Calculated properties

## NaLa2TlTe4 in P2/m
r²SCAN results
remark: without LO-TO splitting
highest zone-center phonon frequency: 146 cm-1

## V3W5 in Im-3m, +0.75% biaxial strain in the (110) plane
PBEsol results
remark: without LO-TO splitting
highest zone-center phonon frequency: 302 cm-1

## MoPAs in C2/m
r²SCAN results
lowest optical phonon at the zone centre (negative if imaginary): 147.8 cm⁻¹

## YCuP2 in I-4m2
SevenNet-0 (machine-learned potential) results
lowest optical phonon at the zone centre (negative if imaginary): 94.39 cm⁻¹

## CaPdCuGa in R3m
PBEsol results
phonon-limited resistivity at 300 K: 12.6 μΩ cm

## zinc-blende SiGe in F-43m, +2.4% uniaxial strain along [001]
PET-OMAD-S (machine-learned potential) results
volume: 21.4 Å³/atom

## Ca4AsSbO in I4mm
HSE06 results
lattice constant a: 4.597 Å
lattice constant c: 16.16 Å
density: 3.627 g/cm³
mean distance to the nearest neighbour: 2.623 Å
shortest distance from Sb to its first shell of neighbours: 3.191 Å
longest distance from Sb to its first shell of neighbours: 3.326 Å

## MgGa2SiN4 in I-42m
PET-MAD-S 1.6 (machine-learned potential) results
mean lattice thermal conductivity at 300 K: 81.63 W/(m K)
lattice thermal conductivity across the c axis at 300 K: 84.58 W/(m K)
lattice thermal conductivity along the c axis at 300 K: 75.71 W/(m K)
mean lattice thermal conductivity at 300 K with a single isotope of each element: 87.54 W/(m K)

## AgAuAl2O4 in P-3m1, SL with (m, n) = (2, 2)
PBEsol results
mean electronic relative permittivity: 7.343
mean lattice thermal conductivity at 300 K: 36.09 W/(m K)
lattice thermal conductivity across the c axis at 300 K: 42.33 W/(m K)
lattice thermal conductivity along the c axis at 300 K: 23.59 W/(m K)
mean lattice thermal conductivity at 300 K with a single isotope of each element: 36.29 W/(m K)
long-wavelength refractive index (mean over directions): 2.710

## CsNaMnTe2 in I-4m2
HSE06 results
volume: 36.5 Å³/atom

## Ga3PAs2 in I-4m2, +2.4% biaxial strain in the (001) plane, other dimensions held
PBE0 results
calculated band gap: 1.80 eV

## In3Al2As3Bi2 in R3m
PET-OMat-S+D3(BJ) (machine-learned potential) results
formation energy: -0.03 eV/atom

## MgLaCo2P2 in P-3m1
PBEsol results
bulk modulus: 129 GPa

## AgBS2 in Cc, under 4 GPa pressure
r2SCAN0 results
calculated smallest direct gap: 2.619 eV

## Au, -3% axial strain in the [001] direction
HSE06 results
volume: 17.5 Å³/atom
experiment: unstrained Au (Fm-3m): volume = 16.96 Å³/atom (diffraction)

## AlAs
PBEsol results
remark: without LO-TO splitting
highest zone-center phonon frequency: 353 cm-1
experiment: highest zone-centre phonon = 363 cm⁻¹ (zinc blende, Raman)

## AgZnVSO3 in P1
r²SCAN results
formation energy: -1.55 eV/atom

## Sr2Bi2O7 in Imma
PBEsol results
remark: without LO-TO splitting
highest zone-center phonon frequency: 657 cm-1

## Sc2ZrGaC in P4/mmm
SCAN results
remark: doubtful: it includes the strain energy of another functional's geometry
formation energy: -0.77 eV/atom

## LiGaSeS in I212121
CHGNet 0.3.0 (machine-learned potential) results
volume: 22.3 Å³/atom

## GaAlTe3 in R3c
LDA results
lowest optical phonon at the zone centre (negative if imaginary): 53.52 cm⁻¹

## Ti4Co7Ni in P2/m
HSE06 results
volume: 11.8 Å³/atom

## BaCaLa2Ir in P4/mmm
r²SCAN results
volume: 38.6 Å³/atom

## CdSnS3 in R-3
rVV10 results
remark: without LO-TO splitting
highest zone-center phonon frequency: 316 cm-1